CdNaI₃ in C2/m, No. 12 was studied in SevenNet-0+D3(BJ) (machine-learned potential) (remark: without LO-TO splitting), where its top zone-centre optical mode equals 150 cm^-1.

Within MACE-MPA-0 (machine-learned potential), SrAs₃ (strontium triarsenide) in C2/m, No. 12 (on the lattice of SrP3) (remark: without LO-TO splitting) is found to have a top zone-centre optical mode of 240 cm^-1.

Within DFT (r2SCAN), BaCu2O2 in I41/amd (at 9 GPa) (remark: without LO-TO splitting) is found to have a top zone-centre optical mode of 643 cm^-1.

Within DFT (r2SCAN), Heusler Co₂FeGe (+1.6% uniaxial strain along [111], other dimensions held) (remark: without LO-TO splitting) is found to have a top zone-centre optical mode of 249 cm^-1.

Within PET-MAD-S 1.6 (machine-learned potential), PbSrP in P4/nmm, No. 129 (at 3 GPa) (remark: without LO-TO splitting) is found to have a top zone-centre optical mode of 338 cm^-1.

CsCl-type iron monosilicide was studied in DFT-PBEsol (remark: without LO-TO splitting), where its top zone-centre optical mode equals 326 cm^-1. Measurements on FeSi (cubic B20, P213) find a highest zone-centre phonon of 454 cm⁻¹ (single crystal, 4 K, far-infrared reflectivity).

Within r2SCAN+D3(BJ), SO3 in P21/c (+1.5% shear strain between [001] and [010]) (remark: without LO-TO splitting) is found to have a top zone-centre optical mode of 1527 cm^-1.

PdSb₂ (palladium diantimonide) in Pnnm, No. 58 (-1.2% uniaxial strain along [010]) was studied in PET-OMAD-S (machine-learned potential) (remark: without LO-TO splitting), where its top zone-centre optical mode equals 210 cm^-1.